formula; space group; system; theory; remark; result; observed
TlAuCl4; C2/c; -; r²SCAN+rVV10; -; "average frequency weighted by the Tl partial VDOS 38 cm^-1; average frequency weighted by the Au partial VDOS 115 cm^-1; average frequency weighted by the Cl partial VDOS 181 cm^-1"; -
rhombohedral KTe3O6F; R-3, no. 148; -; hybrid DFT (HSE06); -; "optical dielectric constant 3.67; refraction index 1.92; birefringence 0.304; reflectivity below the band gap 0.099; optical polarizability 20.5 Å³ per formula unit"; -
orthorhombic CuMnAsS4; Imma, no. 74; -; DFT (r2SCAN); -; "rms atomic displacement of copper per Cartesian direction at 0 K 0.049 Å; rms atomic displacement of manganese per Cartesian direction at 0 K 0.044 Å; rms atomic displacement of arsenic per Cartesian direction at 0 K 0.046 Å; rms atomic displacement of sulfur per Cartesian direction at 0 K 0.052 Å"; -
hexagonal strontium nickelate; P6_3/mmc, no. 194; p-type conduction; r²SCAN+U + SOC; -; "largest ratio of power factor to scattering time at room temperature 5.5 ×10¹⁰ W/(m K² s); largest ratio of power factor to scattering time at 600 K 14 ×10¹⁰ W/(m K² s); largest ratio of power factor to scattering time at 900 K 28 ×10¹⁰ W/(m K² s)"; -
monoclinic C12H18BaN8O10; C2, no. 5; -; r²SCAN+rVV10 and r²SCAN; -; "strongest IR peak position 2659 cm^-1; integrated intensity of the strongest infrared absorption band 2985 km/mol; ΣI_IR 22391 km/mol; largest ωLO among the polar modes 3498 cm^-1"; -
cubic ScAlF6; Fm-3m, no. 225; conduction-band electrons; r²SCAN + SOC; The electrons are so heavy that they may hop rather than move in bands, which the calculation assumes; "Seebeck coefficient (1e+18 cm⁻³ doping, 300 K) -874 uV/K; Seebeck coefficient (1e+19 cm⁻³ doping, 300 K) -676 uV/K; Seebeck coefficient (1e+20 cm⁻³ doping, 300 K) -478 uV/K; Seebeck coefficient (1e+21 cm⁻³ doping, 300 K) -279 uV/K"; -
α-tin(II) selenide; Pnma, no. 62; at 300 kelvin; r²SCAN+rVV10; -; "κph 1.7 W m-1 K-1; isotopically pure κph 1.8 W m-1 K-1; lattice thermal conductivity at a crystallite size of 100 nm 1.4 W m-1 K-1; thermal diffusivity due to phonons 1.2 mm²/s; CV per unit volume 1.48 MJ/(m³ K); specific-heat-weighted anharmonic phonon linewidth in percent of frequency 1.8"; thermal conductivity = 0.74 W/(m K) (polycrystal, 95% dense, 300 K, less the electrons' part, laser flash)
TlH2PO4; P21/c; electrons; r²SCAN + SOC; -; "Seebeck coefficient (1e+18 cm⁻³ doping, 300 K) -586 uV/K; Seebeck coefficient (1e+19 cm⁻³ doping, 300 K) -388 uV/K; Seebeck coefficient (1e+20 cm⁻³ doping, 300 K) -191 uV/K; Seebeck coefficient (1e+21 cm⁻³ doping, 300 K) -38 uV/K"; -
cubic MgHfF6; Fm-3m, no. 225; -; DFT (r2SCAN); -; "strongest IR peak position 528 cm^-1; integrated intensity of the strongest infrared absorption band 1651 km/mol; ΣI_IR 2507 km/mol; largest ωLO among the polar modes 646 cm^-1"; -
NH4NaSO4·2H2O; P212121; -; r²SCAN+rVV10 and r²SCAN; -; "strongest IR peak position 3428 cm^-1; integrated intensity of the strongest infrared absorption band 1659 km/mol; ΣI_IR 13706 km/mol; largest ωLO among the polar modes 3597 cm^-1"; -
rhombohedral BaMg2V2O8; R-3, no. 148; -; DFT (r2SCAN); -; "298 K rms displacement ⟨u_c²⟩^(1/2) of oxygen atoms 0.095 Å; root mean square atomic displacement (O, ⊥ c, 298 K) 0.088 Å"; -
SrLa2Cr2O7; I4/mmm; -; r²SCAN+U and HSE06; -; "optical dielectric constant 4.60; ionic dielectric constant ε_ion 17.2; refraction index 2.15; birefringence 0.037; reflectivity below the band gap 0.133; optical polarizability 19.9 Å³ per formula unit"; -